Computed values

Al3Ge2Mg3Pd in P-62m, no. 189, (10-10) face, 11.7 Å thick layer by HSE06 (remark: doubtful: it includes the strain energy of another functional's geometry) => E_surf 0.9 J/m²
Cr2CuSe4 in Fd-3m, no. 227 by PBEsol => V/N 19 Å³/atom; vs lab value: volume = 19.72 Å³/atom (293 K, diffraction)